DFT results

Calculations on tetragonal NiInSi in I4mm, tetragonal with rev-vdW-DF2 yield a density of 6.866 g/cm³, a mean distance to the nearest neighbour of 2.552 Å, a lattice constant a of 2.948 Å, a lattice constant c of 11.22 Å and a mean distance from the Ni site to its 4 nearest neighbours of 2.384 Å. With PBE, we obtain for brookite (TiO2) (+3% isotropic strain within the (100) plane) a volume of 11.3 Å³ per atom. In experiments on unstrained TiO2 (Pbca), the volume is 10.72 Å³/atom (diffraction). With rev-vdW-DF2, we obtain for rhombohedral TiGe in R-3m, rhombohedral a density of 5.367 g/cm³, a mean distance to the nearest neighbour of 2.596 Å, a lattice constant a of 3.003 Å, a lattice constant c of 28.64 Å and a mean distance from the Ti site to its first shell of neighbours of 2.596 Å. Experimentally, TiGe (orthorhombic, Pmm2) has a density of 5.86 g/cm³. With PBE, we obtain for tetragonal PtMnO2 in P4/mmm, tetragonal (at the lattice parameters of PdMnO2) a net magnetic moment of 0.00 μB per atom. With PBEsol, we obtain for tetragonal CoNiAl2 in P4/mmm, tetragonal a lattice constant a of 2.822 Å, a lattice constant c of 5.774 Å, a density of 6.195 g/cm³, a mean distance to the nearest neighbour of 2.457 Å, a shortest distance from Ni to its first shell of neighbours of 2.476 Å and a longest distance from Ni to its first shell of neighbours of 2.476 Å. With PBEsol, we obtain for tetragonal Pb2FeNbO6 in P4/mmm, tetragonal a density of states within about 0.2 eV of the Fermi level of 0.326 states/eV per atom, a spin polarisation near the Fermi level of -48.32 % and a largest spin moment on one atom of 2.940 μB. As measured, PbFe0.5Nb0.5O3 (alloy, rhombohedral perovskite, R3) has an ordered moment of 2.55 μB (polycrystal, for Fe, 4.2 K, neutron diffraction). Calculations on tetragonal Sr2RuSnO6 in P4/mcc, tetragonal with PBE yield a net magnetic moment of 0.20 μB per atom. With LDA, we obtain for WMo3N4 in P-3m1 a density of states within about 0.2 eV of the Fermi level of 0.429 states/eV per atom. Calculations on orthorhombic Hf4NbN5 in Immm, orthorhombic with r²SCAN+rVV10 yield a density of states within about 0.2 eV of the Fermi level of 0.336 states/eV per atom. With r2SCAN, we obtain for orthorhombic AgAu2Sn in Pmm2, orthorhombic (+1.2% [010] uniaxial strain) (remark: doubtful: the k-mesh, or the interpolation on it, may be too coarse) an energy relative to the unstrained cell of 0.653 meV/atom and a uniaxial stress, positive in tension of 0.714 GPa. Calculations on KAgSiF6 in F-43m with PBE yield a lattice constant a of 8.377 Å, a density of 3.266 g/cm³ and a mean distance to the nearest neighbour of 1.944 Å. Calculations on tetragonal Ti2ZrCN2 in I4/mmm, tetragonal with r2SCAN yield a volume of 10.8 Å³ per atom. With PET-OMat-S (machine-learned potential), we obtain for hexagonal Pt4GeSi in P-6m2, hexagonal (remark: without LO-TO splitting) a highest zone-center phonon frequency of 329 cm⁻¹. With r²SCAN+rVV10, we obtain for Ti2TaNbRu4 in P4/mmm (+2% uniaxial strain along [110]) (remark: doubtful) a density of states within about 0.2 eV of the Fermi level of 0.771 states/eV per atom. With PBEsol, we obtain for orthorhombic Co3NiSi8 in Cmmm, orthorhombic (-2% [010] uniaxial strain) a volume of 12.5 Å³ per atom. With PBE+U, we obtain for cubic DyMn4Co3O12 in Im-3, cubic a lattice constant a of 7.427 Å. With PBEsol, we obtain for monoclinic LuScSi2O7 in C2, monoclinic (+3.6% isotropic strain within the (100) plane) a lattice constant a of 6.452 Å, a lattice constant b of 8.940 Å, a lattice constant c of 4.869 Å, a density of 4.720 g/cm³, a mean distance to the nearest neighbour of 1.740 Å and a shortest distance from Sc to its first shell of neighbours of 2.123 Å. With PBEsol, we obtain for MgSnSb2 in Ima2 a formation energy of -0.08 eV per atom. Calculations on VPtS4 in C2/m with vdW-DF2 yield a net magnetic moment of 0.19 μB per atom. With PBE, we obtain for an isolated sheet of Bi2S3 a lattice constant a of 4.052 Å, a mean distance to the nearest neighbour of 2.797 Å and a height between the outermost atoms of 6.637 Å. With rev-vdW-DF2, we obtain for hexagonal BeHg2SiC2 in P-6m2, hexagonal a volume of 16.0 Å³ per atom. Calculations on orthorhombic ZrWS2 in Pmm2, orthorhombic with PET-MAD-S 1.6 (machine-learned potential) (remark: without LO-TO splitting) yield a highest zone-center phonon frequency of 390 cm⁻¹. Calculations on an isolated sheet of NiO (biaxial strain ε_∥ = -1%) with rigid-ion Morse (force field) (remark: without LO-TO splitting) yield a highest zone-center phonon frequency of 549 cm⁻¹. With HSE06@PBE, we obtain for Pb2Mg2S3Se in P3m1 a calculated smallest direct gap of 2.415 eV.